First-principles data

| Compound | Symmetry | Method | Result | expt. |
|---|---|---|---|---|
| grossite CaAl4O7 | - | r2SCAN, at 300 K with vibrations | vibrationally corrected r²SCAN volume at 300 K 12.51 Å^3/atom | volume 12.42 Å³/atom (295 K, diffraction) |
| Zn2VN3 | Cmc21 | HSE06 hybrid DFT | computed band gap 2.35 eV | Zn2VN3 (alloy, P63mc): band gap 2.15 eV (film, optical transmittance edge) |